formula, space group, case, method, result, measured
B2PSb, R3m, -, HSEsol, computed lowest direct bandgap 2.230 eV, -
CsRbTeF6, P3, -0.5% biaxial strain in the (0001) plane, r2SCAN+SOC, computed lowest direct bandgap 5.096 eV, -
Al3AsSb2, I-4m2, "+3% uniaxial strain along [001], other dimensions held", hybrid DFT (HSE06), computed lowest direct bandgap 1.516 eV, -
InGaAl4P2As4, Cm, +3% biaxial strain in the (100) plane, LC-ωPBE, computed lowest direct bandgap 6.518 eV, -
MgHg3S2Te2, R3m, +2% biaxial strain in the (0001) plane, B3PW91, computed lowest direct bandgap 0.348 eV, -
Ca6SnO8, Fm-3m, at 3 GPa, hybrid DFT (HSE06), computed lowest direct bandgap 5.025 eV, -
LiLaNCl, R3m, -, r2SCAN0, computed lowest direct bandgap 4.358 eV, -
TaBiV2O10, Amm2, -, evGW0@r2SCAN, computed lowest direct bandgap 2.669 eV, -
alpha-tellurium(IV) oxide, -, +2.4% uniaxial strain along [100], HSE12s+SOC, computed lowest direct bandgap 4.213 eV, "unstrained TeO2 (alpha-TeO2 (paratellurite), P41212): smallest direct gap 3.79 eV (powder, diffuse reflectance spectroscopy)"
SrOBr, C2/m, on the lattice of CaOBr, ωB97X, computed lowest direct bandgap 10.07 eV, -
CaCdHf2O6, Imm2, -, DFT (r2SCAN), computed lowest direct bandgap 3.450 eV, -
KAgSiF6, P312, -, hybrid DFT (HSE06), computed lowest direct bandgap 5.388 eV, -
Al4BNPAs3, Cm, -, hybrid DFT (HSE06), computed lowest direct bandgap 0.490 eV; harmonic average of the effective mass of holes over crystal directions 0.437 mₑ, -
C2H3AgClN, P2_1/m, at 4.5 GPa, HSE06+D3(BJ), computed lowest direct bandgap 4.163 eV, -
AgGaSiSe4, I-4, on the lattice of AgInSiSe4, RS-DDH, computed lowest direct bandgap 2.655 eV, -
La2ZnPtO6, R-3, -, hybrid DFT (HSE06), computed lowest direct bandgap 3.502 eV; harmonic average of the effective mass of holes over crystal directions 1.847 mₑ, -
AgRhPbS4, Imma, -, hybrid DFT (HSE06), computed lowest direct bandgap 0.785 eV, -
Ba4MgS5, R-3m, on the lattice of Ba4MgSe5, DSH, computed lowest direct bandgap 3.890 eV, -
Ar, P63/mmc, at 3 GPa, HSE12s, computed lowest direct bandgap 10.98 eV, "Ar (solid, Fm-3m) at ambient pressure: band gap 14.16 eV (4.2 K, exciton absorption series limit)"
BaSeSO6, R3, +1.6% biaxial strain in the (0001) plane, HSE12s, computed lowest direct bandgap 5.821 eV, -
Ga4AlSb5, R3m, -, rMS-RPBEl, computed lowest direct bandgap 0.256 eV, "Al0.2Ga0.8Sb (alloy, F-43m): band gap 0.94 eV (300 K, cast ingot, p-type 8.6e17 to 2.8e18 cm-3, optical)"
Li4NCl, R-3m, "+1% biaxial strain in the (0001) plane, other dimensions held", PBE0@PBE, computed lowest direct bandgap 3.729 eV, -
Be3HgTe4, P-43m, +1.5% biaxial strain in the (110) plane, hybrid DFT (HSE06), computed lowest direct bandgap 1.686 eV, -
LaIn2SbTe6, Pm, -, hybrid DFT (HSE06), computed lowest direct bandgap 1.373 eV, -
bismuth scandium oxide, R3c, -, DD-RSH-CAM, computed lowest direct bandgap 5.161 eV, -
KAgF2, P6_3/mmc, -, GW (G0W0 from HSE06), computed lowest direct bandgap 5.825 eV, -
LiZn2GaO4, I-42m, -, evGW0@PBEsol, computed lowest direct bandgap 3.984 eV, -
K2Be2PAs, P-6m2, -, SOGGA11-X, computed lowest direct bandgap 3.221 eV, -
Mg2CdO3, I4/mmm, -, PBEsol0, computed lowest direct bandgap 4.947 eV, -
BaScSiF, P4/nmm, +1.5% biaxial strain in the (100) plane, hybrid DFT (HSE06), computed lowest direct bandgap 1.397 eV; strain energy Es 3.038 meV/atom; average in-plane stress (σxx + σyy)/2 (tensile > 0) 1.260 GPa, -
Ca3SiO, Imma, "-3.6% uniaxial strain along [010], other dimensions held", ωB97X, computed lowest direct bandgap 3.762 eV, "unstrained Ca3SiO (Imma): band gap 0.87 eV (powder, diffuse reflectance)"
CdZn4Se4Te, Cm, -, HISS, computed lowest direct bandgap 2.315 eV, -